formula, symmetry, case, theory, remark, result, observed
cubic CaRh2O4, Fd-3m, "+4.5% strain along the [111] axis, no transverse cell relaxation", DFT-PBE, doubtful, energy relative to the unstrained cell 17.70 meV/atom, -
Mg2PBr, R3m, -, vdW-DF-cx, -, volume 28 Å³/atom, -
spinel cadmium aluminum selenide, -, -, HSE06@PBE, -, calculated band gap 2.1 eV, "CdAl2Se4 (I-4): band gap 3.08 eV (13 K, optical energy gap)"
rhombohedral PbSiCSn, R3m, cell parameters taken from GeSiCSn, DFT (LDA), -, calculated band gap 0.0 eV, -
tetragonal Ba3ZrSn2O9, P4/mmm, "+2.4% biaxial strain parallel to (001), zero out-of-plane strain", PBE0@PBE, -, calculated band gap 3.0 eV, -
tetragonal Pb2ZrTiO6 (PZT 50/50), P4/mmm, -, PBE0, -, calculated band gap 3.6 eV, -
rhombohedral InGa3O6, R3, (0001)-plane biaxial strain: -1%, PET-OMAD-S (machine-learned potential), -, "energy relative to the unstrained cell 2.582 meV/atom; mean in-plane stress, positive in tension -4.086 GPa", -
tetragonal GaAlP2, P-4m2, uniaxial strain ε = -0.75% along [100], rSCAN, -, volume 20 Å³/atom, -
tetragonal CoNiSi4, P4/mmm, (001)-plane biaxial strain: -1.5%, DFT-PBEsol, -, strain normal to the (001) plane 1.847 %, -
LuInTa2O8, P2, +1.5% biaxial strain in the (001) plane, PET-OMat-S+D3(BJ) (machine-learned potential), -, "energy relative to the unstrained cell 4.615 meV/atom; mean in-plane stress, positive in tension 3.911 GPa", -
monoclinic Sn2ZnO3, C2/m, -, PBEsol+D3(BJ), -, calculated band gap 1.3 eV, -
rock-salt NaCl, Fm-3m, -, PBE+D4, -, energy of formation -1.9 eV/atom, "formation enthalpy -411.3 kJ/mol (cubic, 298 K)"